Computed values

1. Hf4IrAu in P4/mmm, ε_[001] = +1%, uniaxial: r²SCAN (remark: without LO-TO splitting) highest optical phonon frequency at Γ 177 cm⁻¹
2. NbRuMo2 in P4/mmm: GGA-PBEsol N(E) within ~0.2 eV of E_F 1.067 states/eV per atom, ⟨v_F⟩ 3.785 10⁵ m/s, G_Hill 93.16 GPa, Young's modulus E in the Hill approximation 250.1 GPa, second-order elastic constant C11 382.6 GPa, second-order elastic constant C12 197.5 GPa
3. orthorhombic BaSi2, ε_[001] = +0.5%, uniaxial: GGA-PBEsol (remark: without LO-TO splitting) highest optical phonon frequency at Γ 486 cm⁻¹; vs measured: BaSi2 (orthorhombic, Pnma): highest zone-centre phonon = 486 cm⁻¹ (film, Raman microscopy)
4. PdCu2 in C2/m, ε_[100] = -1.2%, uniaxial: r²SCAN+D3(BJ)-ATM N(E) within ~0.2 eV of E_F 0.297 states/eV per atom, ΔE vs. the undeformed cell 0.385 meV/atom, uniaxial stress (+ tensile, − compressive) -0.940 GPa
5. BeMg3Te4 in Cm, -0.5% uniaxial strain along [010]: r²SCAN total (electronic + ionic) dielectric constant 8
6. Y2CS in R3m: PET-OMAD-S (machine-learned potential) second-order elastic constant C44 57.17 GPa, Poisson's ratio ν_H in the Hill approximation 0.240, speed of sound (longitudinal, polycrystalline) 6.148 km s⁻¹, v_t (polycrystal) 3.595 km s⁻¹, Debye temperature Θ_D from the average sound velocity 448.9 K
7. Nb2Au3 in Fmmm: HISS computed VBM–CBM gap 0.0 eV
8. Rb4Pd2Se3S in Cm: r²SCAN+D3(BJ) average high-frequency dielectric constant 5.531, zero-frequency electronic refractive index (directional average) 2.352
9. AgGa2AsS2 in I-4m2: LDA atomic volume 21 A^3/atom
10. Mg2ZnBe3As3H3 in R3: r²SCAN atomic volume 14 A^3/atom
11. Zr3Ru in Immm: optB88-vdW atomic volume 20 A^3/atom
12. ordered In0.75Ga0.25Se in R3m, under biaxial strain of -1.5% in the (0001) plane: rVV10 ΔE vs. the undeformed cell 3.094 meV/atom, half-trace of the in-plane stress tensor (compression negative) -1.148 GPa
13. Ta2CrRuN2 in P4mm: r²SCAN atomic volume 11 A^3/atom
14. ordered In0.25Al0.75Sb in P-43m, under 1 GPa pressure: HSE06 computed minimum direct band gap 1.508 eV
15. Ta2CrIr in P4/mmm, -3.6% biaxial strain in the (001) plane: r²SCAN-L computed VBM–CBM gap 0.0 eV
16. CuAgB2Se4 in P-1: PBEsol+DMFT computed VBM–CBM gap 0.0 eV
17. InScO2 in R-3m: LDA enthalpy of formation -1.9 eV atom⁻¹
18. IrSbTe in P213: PET-MAD-S 1.6 (machine-learned potential) enthalpy of formation -0.5 eV atom⁻¹
19. GaAl3Sb3As in Pmm2, under biaxial strain of -0.75% in the (100) plane: GGA-PBEsol lowest zone-center optical phonon frequency (negative if imaginary) 55.56 cm⁻¹
20. ScZrSnN in P-3m1: PET-OMAD-S (machine-learned potential) (remark: without LO-TO splitting) highest optical phonon frequency at Γ 515 cm⁻¹
21. Zr3Cd3Cu2 in P-62m, with the lattice vectors of Zr3Au3Cu2: GGA-PBEsol N(E) within ~0.2 eV of E_F 1.113 states/eV per atom
22. MgZn3Se3Te in R3m: evGW0@r²SCAN computed minimum direct band gap 2.160 eV
23. GaIn2Sb3 in P3m1: SCAN N(E) within ~0.2 eV of E_F 0.037 states/eV per atom
24. NiAuAg2 in R3m: HSE06 atomic volume 16 A^3/atom